Calculated properties

- γ-CuBe: r²SCAN ρ_calc 6.31 g/cm3, E_hull (compound itself excluded from the hull) -2 meV per atom, cohesive energy per atom 3.96 eV per atom, DOS at EF 0.23 per eV per atom
- PaSiO4 (space group I41/amd): HSE calculated direct gap Eg^dir 2.47 eV
- IrGe (space group Pnma): GGA-PBE cell volume per atom 16.0 Å3/atom; vs measured: volume 15.37 Å³/atom (diffraction)
- YSbO₄ (space group P2/c): HSE calculated direct gap Eg^dir 4.43 eV
- Sc3MgN (space group Pm-3m): GGA-PBE E_form -0.80 eV per atom
- CrV3O6 (space group P1), double counting: fixed, kelvin: 600: PBEsol+DMFT at 600 K with a fixed double counting, paramagnetic largest long-lived local moment along one axis in paramagnetic DMFT 2.9 μB, maximum DMFT instantaneous local moment √⟨m_z²⟩ 3.04 μB
- LaCuSb₂ (space group P4/nmm): r2SCAN+rVV10 cell volume per atom 24.8 Å3/atom
- Zn₃MnO₄ (space group Pmn2₁): r2SCAN+U cell volume per atom 12.2 Å3/atom
- SrPdF6 (space group R-3): r2SCAN+rVV10 shear modulus of elasticity 9 GPa, elastic modulus 24 GPa
- La2MgFeO6 (space group P21/c): GGA-PBE ρ_calc 6.37 g/cm3, E_hull (compound itself excluded from the hull) -40 meV per atom, cohesive energy per atom 6.03 eV per atom, DOS at EF 0.30 per eV per atom
- CrV4O5 (space group C2/m): r2SCAN+U ρ_calc 5.23 g/cm3, E_hull (compound itself excluded from the hull) 144 meV per atom, DOS at EF 0.27 per eV per atom
- Co₅S₈ (space group F-43m): r²SCAN magnetic moment per atom 0.09 μB/atom
- RbAg₄Br₅ (space group F-43m): HSEsol calculated band gap 2.18 eV
- CaRu₂P₂ (space group I4/mmm): r²SCAN shear modulus of elasticity 82 GPa, elastic modulus 194 GPa
- Na2MnAlH6 (space group Fm-3m), no spin: r²SCAN E_form -0.04 eV per atom
- LuAlO₃ (space group P6₃/mmc): DD-r2SCANH with spin-orbit coupling Eg^dir − Eg (DD-r2SCANH) 0.38 eV
- NaLiOs2O6 (space group P-62c): r²SCAN site magnetic moment (max.) 0.85 μB, magnetisation μ0M 0.00 T, E(lowest non-FM order) − E(FM) -115.8 meV per magnetic atom
- SrLuO₂F (space group P-3m1): DD-r2SCANH with spin-orbit coupling calculated band gap 7.34 eV
- SmRhGe3 (space group I4mm): r²SCAN (remark: 4f moments left out) magnetic moment per atom 0.00 μB/atom
- BaGeBr₆ (space group R-3): rev-vdW-DF2 cell volume per atom 29.6 Å3/atom
- KAsO2 (space group Pbcm): r2SCAN+rVV10 E_form -1.71 eV per atom
- CaCuBi (space group P6₃mc): HSE magnetic moment per atom 0.00 μB/atom
- LiCo2Se2 (space group P-3m1): r²SCAN calculated band gap 0.00 eV
- CuSe2O5 (space group C2/c): GGA-PBE magnetic moment per atom 0.00 μB/atom